DFT results

crystal	symmetry	system	functional	remark	result	expt.
ordered Ga0.8Al0.2N	Imm2, #44	-	PET-OMat-S (machine-learned potential)	-	average lattice thermal conductivity at 300 K 88.10 W/m·K; average lattice thermal conductivity of the isotopically pure crystal at 300 K 95.26 W/m·K	-
Sc2VPO8	I-4m2, #119	-	PET-MAD-S 1.6 (machine-learned potential)	-	average lattice thermal conductivity at 300 K 6.367 W/m·K; lattice thermal conductivity perpendicular to the c axis at 300 K 5.673 W/m·K; lattice thermal conductivity κL along c at 300 K 7.754 W/m·K; average lattice thermal conductivity of the isotopically pure crystal at 300 K 6.375 W/m·K	-
HfSnGe2O8	Imm2, #44	-	r²SCAN	doubtful: two programs disagree under PBEsol	average lattice thermal conductivity at 300 K 9.110 W/m·K; average lattice thermal conductivity of the isotopically pure crystal at 300 K 9.212 W/m·K	-
Mg3Hg2ZnS6	P3m1, #156	-	r²SCAN	doubtful	average lattice thermal conductivity at 300 K 2.412 W/m·K; lattice thermal conductivity perpendicular to the c axis at 300 K 3.376 W/m·K; lattice thermal conductivity κL along c at 300 K 0.485 W/m·K; average lattice thermal conductivity of the isotopically pure crystal at 300 K 2.477 W/m·K	-
cubic potassium metatantalate	-	-	PET-OMAD-S (machine-learned potential)	-	average lattice thermal conductivity at 300 K 15.23 W/m·K; average lattice thermal conductivity of the isotopically pure crystal at 300 K 15.31 W/m·K	thermal conductivity = 13.1 W/(m K) (300 K)
zinc-blende cadmium(II) telluride	F-43m, #216	-	PBEsol	-	average lattice thermal conductivity at 300 K 6.622 W/m·K; average lattice thermal conductivity of the isotopically pure crystal at 300 K 6.783 W/m·K	thermal conductivity = 0.06 W/(cm K), or 6 W/(m K) (zincblende)
TiGe3O8	C2/m, #12	-	PET-OMat-S (machine-learned potential)	-	average lattice thermal conductivity at 300 K 15.45 W/m·K; average lattice thermal conductivity of the isotopically pure crystal at 300 K 15.78 W/m·K	-
orthorhombic tritantalum pentanitride	-	+1.5% biaxial strain in the (010) plane	PET-OMAD-S (machine-learned potential)	-	average lattice thermal conductivity at 300 K 9.895 W/m·K; average lattice thermal conductivity of the isotopically pure crystal at 300 K 9.896 W/m·K	-
Y2Te3	R-3c	-	PET-MAD-S 1.6 (machine-learned potential)	-	average lattice thermal conductivity at 300 K 2.631 W/m·K; lattice thermal conductivity perpendicular to the c axis at 300 K 2.207 W/m·K; lattice thermal conductivity κL along c at 300 K 3.477 W/m·K; average lattice thermal conductivity of the isotopically pure crystal at 300 K 2.652 W/m·K	-
lead(II) titanate	P21/m, #11	-	PBEsol	doubtful	average lattice thermal conductivity at 300 K 2.627 W/m·K; average lattice thermal conductivity of the isotopically pure crystal at 300 K 2.631 W/m·K	PbTiO3 (P4mm): thermal conductivity = 2 W/(m K) (single crystal)
Sc2InN3	C2/m, #12	-	PET-OMAD-S (machine-learned potential)	-	average lattice thermal conductivity at 300 K 8.767 W/m·K; average lattice thermal conductivity of the isotopically pure crystal at 300 K 8.772 W/m·K	-
YNiSb	F-43m, #216	-1.2% biaxial strain in the (001) plane	PET-MAD-S 1.6+D3(BJ) (machine-learned potential)	doubtful	average lattice thermal conductivity at 300 K 8.634 W/m·K; lattice thermal conductivity perpendicular to the c axis at 300 K 8.862 W/m·K; lattice thermal conductivity κL along c at 300 K 8.178 W/m·K; average lattice thermal conductivity of the isotopically pure crystal at 300 K 8.843 W/m·K	unstrained YNiSb (F-43m): thermal conductivity = 2.3 W/(m K) (300 K, lattice part)
α-anhydrous beryllium sulfate	-	-	PET-MAD-S 1.6 (machine-learned potential)	-	average lattice thermal conductivity at 300 K 16.50 W/m·K; lattice thermal conductivity perpendicular to the c axis at 300 K 17.38 W/m·K; lattice thermal conductivity κL along c at 300 K 14.74 W/m·K; average lattice thermal conductivity of the isotopically pure crystal at 300 K 16.54 W/m·K	-
elemental silicon-III	-	+1% biaxial strain in the (110) plane	r²SCAN	metallic, and in good metals electrons carry most of the heat; the lattice part leaves out scattering by electrons, so may be too high	average lattice thermal conductivity at 300 K 36.38 W/m·K; average lattice thermal conductivity of the isotopically pure crystal at 300 K 37.63 W/m·K	unstrained Si (Ia-3): thermal conductivity = 20 W/(m K) (polycrystal, 300 K, measured total)
γ-InSe	R3m	-	PET-OMat-S+D3(BJ) (machine-learned potential)	-	average lattice thermal conductivity at 300 K 6.681 W/m·K; lattice thermal conductivity perpendicular to the c axis at 300 K 9.297 W/m·K; lattice thermal conductivity κL along c at 300 K 1.449 W/m·K; average lattice thermal conductivity of the isotopically pure crystal at 300 K 6.792 W/m·K	thermal conductivity = 8.5 W/(m K) (γ, in the basal plane), thermal conductivity = 10.42 W/(m K) (γ, in the basal plane), thermal conductivity = 1.74 W/(m K) (γ, along c)
zinc-blende gallium mononitride	-	-	PET-MAD-S 1.6 (machine-learned potential)	-	average lattice thermal conductivity at 300 K 222.0 W/m·K; average lattice thermal conductivity of the isotopically pure crystal at 300 K 317.9 W/m·K	GaN (P63mc): thermal conductivity = 2 W/(cm K) (300 K)
ordered Mg0.375Hg0.125Zn0.5Se	P3m1, #156	-	r²SCAN	doubtful	average lattice thermal conductivity at 300 K 3.341 W/m·K; lattice thermal conductivity κL along c at 300 K 1.001 W/m·K; average lattice thermal conductivity of the isotopically pure crystal at 300 K 3.517 W/m·K	-
ordered MgSe0.5S0.5	P-4m2, #115	3 + 3 superlattice	r²SCAN	-	average lattice thermal conductivity at 300 K 14.75 W/m·K; lattice thermal conductivity perpendicular to the c axis at 300 K 17.62 W/m·K; lattice thermal conductivity κL along c at 300 K 9.017 W/m·K; average lattice thermal conductivity of the isotopically pure crystal at 300 K 15.70 W/m·K	-
beta-cristobalite silicon(IV) oxide	I-42d, #122	-	PBEsol	doubtful: two programs disagree under PBEsol	average lattice thermal conductivity at 300 K 10.18 W/m·K; lattice thermal conductivity perpendicular to the c axis at 300 K 10.51 W/m·K; lattice thermal conductivity κL along c at 300 K 9.531 W/m·K; average lattice thermal conductivity of the isotopically pure crystal at 300 K 10.20 W/m·K	SiO2 (amorphous, vitreous silica): thermal conductivity = 1.4 W/(m K) (298 K); SiO2 (low quartz, P3121): thermal conductivity = 6.2 W/(m K) (single crystal, in the basal plane, 298 K); SiO2 (quartz, P3121): thermal conductivity = 10 W/(m K) (single crystal, along c, 300 K)
ScAuO2	P63/mmc	+1% biaxial strain in the (0001) plane	PET-OMat-S (machine-learned potential)	-	average lattice thermal conductivity at 300 K 14.01 W/m·K; lattice thermal conductivity perpendicular to the c axis at 300 K 10.87 W/m·K; lattice thermal conductivity κL along c at 300 K 20.28 W/m·K; average lattice thermal conductivity of the isotopically pure crystal at 300 K 14.01 W/m·K	-
chalcopyrite zinc tin diphosphide	-	+1.5% uniaxial strain along [110]	PET-OMat-S (machine-learned potential)	-	average lattice thermal conductivity at 300 K 30.57 W/m·K; lattice thermal conductivity perpendicular to the c axis at 300 K 30.19 W/m·K; lattice thermal conductivity κL along c at 300 K 31.32 W/m·K; average lattice thermal conductivity of the isotopically pure crystal at 300 K 34.45 W/m·K	unstrained ZnSnP2 (I-42d): thermal conductivity = 4.2 W/(m K) (polycrystal, 300 K, flash thermal diffusivity)
ordered In0.4Al0.6N	R-3m, #166	at 2.5 GPa	PET-OMat-S (machine-learned potential)	-	average lattice thermal conductivity at 300 K 9.057 W/m·K; lattice thermal conductivity perpendicular to the c axis at 300 K 10.21 W/m·K; lattice thermal conductivity κL along c at 300 K 6.745 W/m·K; average lattice thermal conductivity of the isotopically pure crystal at 300 K 9.065 W/m·K	-
anatase-type zirconium(IV) oxide	-	-	PBEsol	doubtful: two programs disagree under PBEsol	average lattice thermal conductivity at 300 K 13.62 W/m·K; lattice thermal conductivity perpendicular to the c axis at 300 K 16.50 W/m·K; average lattice thermal conductivity of the isotopically pure crystal at 300 K 13.75 W/m·K	ZrO2 (cubic, Fm-3m): thermal conductivity = 2 W/(m K) (ceramic); ZrO2 (phase not stated): thermal conductivity = 0.0195 W/(cm K) (ceramic, 298 K)
lithium fluoride	Fm-3m, #225	-1.6% biaxial strain in the (110) plane	r²SCAN	-	average lattice thermal conductivity at 300 K 21.60 W/m·K; average lattice thermal conductivity of the isotopically pure crystal at 300 K 21.86 W/m·K	unstrained LiF (Fm-3m): thermal conductivity = 11.3 W/(m K) (300 K)
BaSb	P-62m, #189	-	PET-OMat-S (machine-learned potential)	-	average lattice thermal conductivity at 300 K 0.995 W/m·K; lattice thermal conductivity perpendicular to the c axis at 300 K 1.051 W/m·K; lattice thermal conductivity κL along c at 300 K 0.881 W/m·K; average lattice thermal conductivity of the isotopically pure crystal at 300 K 0.996 W/m·K	-
BaScTe2F	P4/mmm, #123	-	PBEsol	doubtful	average lattice thermal conductivity at 300 K 5.220 W/m·K; lattice thermal conductivity perpendicular to the c axis at 300 K 3.946 W/m·K; average lattice thermal conductivity of the isotopically pure crystal at 300 K 5.267 W/m·K	-
ordered Mg0.5Zn0.5O	P4/mmm, #123	-1.5% uniaxial strain along [110]	r²SCAN	-	average lattice thermal conductivity at 300 K 20.67 W/m·K; lattice thermal conductivity perpendicular to the c axis at 300 K 21.74 W/m·K; lattice thermal conductivity κL along c at 300 K 18.52 W/m·K; average lattice thermal conductivity of the isotopically pure crystal at 300 K 21.26 W/m·K	-
gallium sesquitelluride	Imm2, #44	-	PET-MAD-S 1.6 (machine-learned potential)	-	average lattice thermal conductivity at 300 K 4.934 W/m·K; average lattice thermal conductivity of the isotopically pure crystal at 300 K 5.074 W/m·K	Ga2Te3 (F-43m): thermal conductivity = 0.013 W/(cm K)
β-mercury(II) sulfide	-	-	PBEsol	-	average lattice thermal conductivity at 300 K 1.650 W/m·K; average lattice thermal conductivity of the isotopically pure crystal at 300 K 1.655 W/m·K	-
ordered Al0.5Ga0.5N	P4/nmm, #129	2 + 2 superlattice	PBEsol	-	average lattice thermal conductivity at 300 K 17.40 W/m·K; lattice thermal conductivity perpendicular to the c axis at 300 K 19.17 W/m·K; lattice thermal conductivity κL along c at 300 K 13.88 W/m·K; average lattice thermal conductivity of the isotopically pure crystal at 300 K 17.49 W/m·K	-
GeSi5	Imm2, #44	-	PET-MAD-S 1.6 (machine-learned potential)	-	average lattice thermal conductivity at 300 K 64.03 W/m·K; average lattice thermal conductivity of the isotopically pure crystal at 300 K 70.56 W/m·K	-
Ca3HgF8	Pm-3m, #221	-	r²SCAN	doubtful: two programs disagree under PBEsol	average lattice thermal conductivity at 300 K 4.233 W/m·K; average lattice thermal conductivity of the isotopically pure crystal at 300 K 4.245 W/m·K	-